Calculated properties

When the random-alloy phase of B$_{0.133}$Ga$_{0.867}$N in No. 186 is calculated with r²SCAN, the cell volume per atom is 11 A^3/atom.
When the random-alloy phase of V$_{3.75}$Ta$_{1.25}$Ge$_3$ in No. 140 is calculated with r²SCAN, the cell volume per atom is 15 A^3/atom.
When monoclinic GeTaSe$_4$ in No. 12 is calculated with r²SCAN+rVV10, the cell volume per atom is 23 A^3/atom.
When tetragonal ZrNbO$_4$ in No. 109 is calculated with r²SCAN, the cell volume per atom is 12 A^3/atom.
We ran r²SCAN on the random-alloy phase of Cu$_{0.375}$Mg$_{0.625}$WO$_4$ in No. 13 and found that its cell volume per atom is 11 A^3/atom.
When Th3N4 (R-3m) is measured, the volume is 16.96 Å³/atom (diffraction). We ran r²SCAN on Th3N4 in R-3m and found that its cell volume per atom is 17 A^3/atom.
When Rb2NaBiAt6 in Fm-3m is calculated with r²SCAN+rVV10, the cell volume per atom is 49 A^3/atom.
When the random-alloy phase of BiSb$_3$Te$_3$ in No. 166 is calculated with r²SCAN+rVV10, the cell volume per atom is 33 A^3/atom.
As measured, MnTe2O5 (Pbcn) has a volume of 15.40 Å³/atom (diffraction). We ran r²SCAN+U on MnTe2O5 in Pbcn and found that its cell volume per atom is 16 A^3/atom.
When a random alloy of AlSb0.109As0.891 in F-43m is calculated with r²SCAN+rVV10, the cell volume per atom is 23 A^3/atom.
When monoclinic NpBr$_4$ (neptunium(IV) bromide) in No. 12 is calculated with r²SCAN+rVV10, the cell volume per atom is 34 A^3/atom.
When the random-alloy phase of Sr$_2$Cr$_{0.25}$Al$_{0.75}$TaO$_6$ in No. 225 is calculated with r²SCAN+U, the cell volume per atom is 12 A^3/atom.
When trigonal Sr$_2$CaO$_3$ in No. 164 is calculated with r²SCAN, the cell volume per atom is 16 A^3/atom.
We ran r²SCAN on BaAu3In3 in Pmmn and found that its cell volume per atom is 24 A^3/atom.
We ran r²SCAN+U on the random-alloy phase of Y$_2$Mo$_{0.75}$Ti$_{1.25}$O$_7$ in No. 88 and found that its cell volume per atom is 12 A^3/atom.
Experimentally, C6H7N3O3 (P212121) has a volume of 9.69 Å³/atom (298 K, diffraction). When C6H7N3O3 in P212121 is calculated with r²SCAN+rVV10, the cell volume per atom is 9 A^3/atom.
When Ca2Pt3O8 (R-3m) is measured, the volume is 13.13 Å³/atom (diffraction). When rhombohedral Ca$_2$Pt$_3$O$_8$ in No. 166 is calculated with r²SCAN, the cell volume per atom is 13 A^3/atom.
We ran r²SCAN+U on the random-alloy phase of BaMo$_{0.5}$Zr$_{0.5}$(PO$_4$)$_2$ in No. 2 and found that its cell volume per atom is 15 A^3/atom.
When the random-alloy phase of Co$_2$Fe$_{0.5}$Mn$_{0.5}$Al in No. 225 is calculated with r²SCAN, the cell volume per atom is 11 A^3/atom.
When orthorhombic InV$_2$O$_5$ in No. 63 is calculated with r²SCAN, the cell volume per atom is 12 A^3/atom.
When ZrP (Fm-3m) is measured, the volume is 18.30 Å³/atom (diffraction). We ran r²SCAN on hexagonal zirconium monophosphide in No. 194 and found that its cell volume per atom is 19 A^3/atom.
We ran r²SCAN on trigonal VMoC in No. 156 and found that its cell volume per atom is 12 A^3/atom.
We ran r²SCAN+rVV10 on a random alloy of Sn0.619Mo0.381S2 in P-3m1 and found that its cell volume per atom is 22 A^3/atom.
We ran r²SCAN+rVV10 on the random-alloy phase of ZnS$_{0.378}$Te$_{0.622}$ in No. 216 and found that its cell volume per atom is 24 A^3/atom.